Calculated properties

In experiments on InSe (P63/mmc), the band gap is 1.34 eV (as the energy of the lowest free exciton, at 17 K, by optical absorption, on a single crystal). According to LDA, a Ga substitutional on In (Ga(In)) in beta-InSe (substituted fraction x = 1/16) has a theoretical maximum bandgap in the neighbourhood of the Fermi energy of 0.291 eV and a theoretical gap between the highest occupied and lowest unoccupied levels of 0.291 eV.
According to WC, a neutral Kr interstitial defect (Krᵢ) in BiAlF₆ [R-3] (32-atom simulation cell) has a theoretical maximum bandgap in the neighbourhood of the Fermi energy of 5.037 eV and a theoretical gap between the highest occupied and lowest unoccupied levels of 5.037 eV.
Experiment gives undoped Mg3V2O8 (Cmce) an optical gap of 3.85 eV (fundamental absorption boundary, optical absorption). At the r2SCAN level, Ca substituting for Mg (site 2 of 2) in Mg3V2O8 [Cmce] (1 in 6) shows a theoretical maximum bandgap in the neighbourhood of the Fermi energy of 3.716 eV and a theoretical gap between the highest occupied and lowest unoccupied levels of 3.716 eV.
According to PBEsol, a Cl substitutional on I (Cl(I)) in a sheet of ordered AuBr₀.₅I₀.₅ (substituted fraction x = 1/9) has a theoretical maximum bandgap in the neighbourhood of the Fermi energy of 1.757 eV and a theoretical gap between the highest occupied and lowest unoccupied levels of 1.757 eV.